Calculated properties

[r2SCAN meta-GGA] LuUO4 [I4/mcm]: volume per atom = 13 Å3/atom
[r2SCAN meta-GGA] Sr2Sb2O2Se3 [C2/c], no spin: volume per atom = 25 Å3/atom; vs measured: Sr2Sb2O2Se3 (P21/c): volume 24.05 Å³/atom (295 K, diffraction)